[vdW-DF-cx] Sr4ZnCdO6 (C2/m): computed band gap Eg = 0.99 eV
[DFT-PBEsol] IrAsTe (Pca21), -2.25% uniaxial strain along [010]: computed band gap Eg = 0.57 eV
[DFT-PBEsol] Fe3B (Pnma): computed band gap Eg = 0.00 eV
[BEEF-vdW] SrCa4O5 (C2/m): computed band gap Eg = 3.70 eV
[DFT-HSE06] TiCo2P2 (I4/mmm), on the lattice of ZrCo2P2: computed band gap Eg = 0.00 eV
[evGW@r²SCAN] tin dibromide (Pnma): computed band gap Eg = 3.83 eV [expt.: band gap = 3.4 eV (powder, 300 K, diffuse reflectance)]
[evGW0@r²SCAN] C7H4BrNS (P2_1), at 4.5 GPa: computed band gap Eg = 3.99 eV
[DFT-r2SCAN] CrPd9Ag2 (P4/mmm), no spin: computed band gap Eg = 0.00 eV